| formula | symmetry | system | functional | remark | result | measured |
|---|---|---|---|---|---|---|
| monoclinic MgBeS4 | P2_1/c, no. 14 | - | DFT (PBE) | - | lattice constant a 5.808 Å; lattice constant b 5.851 Å; lattice constant c 5.859 Å; density 2.695 g/cm³; mean distance to the nearest neighbour 2.213 Å; β of the conventional cell 90.29 ° | - |
| monoclinic In2GeSiO7 | Cm, no. 8 | under uniaxial strain of +1.5% in the [100] direction | PBE+D3(BJ) | - | mean electron mass 0.30 electron masses | - |
| YZrCl2 | - | freestanding sheet, biaxial in-plane strain ε = +1.2% | PET-MAD-S 1.6 (machine-learned potential) | without LO-TO splitting | top optical phonon 295 cm⁻¹ | - |
| tetragonal Ba2FeMoSe6 | I4/m, no. 87 | 6 GPa | r2SCAN+rVV10 | - | density of states within about 0.2 eV of the Fermi level 0.785 states/eV per atom; spin polarisation near the Fermi level 5.99 %; largest spin moment on one atom 2.834 μB | - |
| trigonal ordered In0.25Ga0.75Se | P3m1, no. 156 | biaxially strained by -1.5% in the (0001) plane | PBEsol+D3 | - | hole mass (harmonic mean over directions) 0.213 m_e; energy relative to the unstrained cell 4.017 meV/atom; mean in-plane stress, positive in tension -1.710 GPa | - |
| arsenic | - | freestanding sheet, biaxial in-plane strain ε = -1% | PET-OMAD-S (machine-learned potential) | - | energy relative to the unstrained cell 1.468 meV/atom; mean in-plane stress, positive in tension -0.592 N/m | - |
| Sc2PtCdZn2 | Amm2 | - | DFT (PBEsol) | - | density of states within about 0.4 eV of the Fermi level 0.746 states/eV per atom | - |
| monoclinic B4N3P | Cm, no. 8 | under +2.4% shear between [010] and [100] | DFT (PBEsol) | - | mean electron mass 0.43 electron masses | - |
| tetragonal ordered BaZr0.5Ti0.5O3 | P4/mmm, no. 123 | initial symmetry Pmm2 | DFT (PBE) | - | volume 14.0 Å³ per atom | - |
| Co3Ge2Se2 | R-3m | +2.4% uniaxial strain along [0001] | DFT (PBEsol) | - | volume 14.4 Å³ per atom | - |
| SiGe | Cm | +2% biaxial strain in the (001) plane | GFN1-xTB (tight binding) | - | volume 23.7 Å³ per atom | - |
| rhombohedral HfZr2Nb2O10 | R-3m, no. 166 | - | MACE-MPA-0 (machine-learned potential) | - | volume 11.0 Å³ per atom | - |
| Ti2Nb | P-3m1 | - | WC | - | density of states within about 0.2 eV of the Fermi level 1.368 states/eV per atom | - |
| trigonal Y3Sc2GaN6 | P3m1, no. 156 | (11-20) biaxial strain, ε_∥ = +1.6%, ε_⊥ = 0 | DFT (PBEsol) | - | energy relative to the unstrained cell 8.338 meV/atom; mean in-plane stress, positive in tension 6.426 GPa | - |
| rhombohedral BaYbPI | R3m, no. 160 | - | MACE-MPA-0+D3(BJ) (machine-learned potential) | - | lowest optical phonon at the zone centre (negative if imaginary) 77.23 cm⁻¹ | - |
| monoclinic Ga2S3 | Cc | - | r2SCAN meta-GGA | without LO-TO splitting | top optical phonon 405 cm⁻¹ | highest zone-centre phonon = 407 cm⁻¹ (powder, Raman scattering) |
| orthorhombic gallium | Cmce, no. 64 | biaxially strained by -4.5% in the (001) plane | PET-OMAD-S (machine-learned potential) | - | lowest optical phonon at the zone centre (negative if imaginary) 76.57 cm⁻¹ | - |
| HfPtSi2 | Pmn21 | on the lattice of TiPtSi2 | WC | - | calculated band gap 0.00 eV | - |
| orthorhombic scandium tantalate | Cmmm, no. 65 | constrained to the AlTaO4 lattice | GW (G0W0 from PBEsol) | - | calculated smallest direct gap 4.304 eV | - |
| potassium chloride | - | biaxially strained by -3.6% in the (001) plane | DFT (PBE) | doubtful | energy relative to the unstrained cell 13.36 meV/atom | - |
| TiMoCN | P3m1 | - | PET-OMAD-S (machine-learned potential) | - | bulk modulus 283 GPa | - |
| rutile molybdenum dioxide | P4_2/mnm, no. 136 | initial structure: rutile | HSE06 hybrid DFT | - | calculated band gap 0.00 eV | - |
| orthorhombic Gd3Ni4Si2P2 | Immm, no. 71 | - | PBE+U | - | largest spin moment on one atom 6.920 μB | - |
| orthorhombic WZrSi2 | Pmc2_1, no. 26 | - | DFT (PBE) | - | density 8.638 g/cm³; mean distance to the nearest neighbour 2.546 Å; lattice constant a 3.987 Å; lattice constant b 5.005 Å; lattice constant c 6.382 Å; mean distance from the Zr site to its 7 nearest neighbours 2.687 Å | - |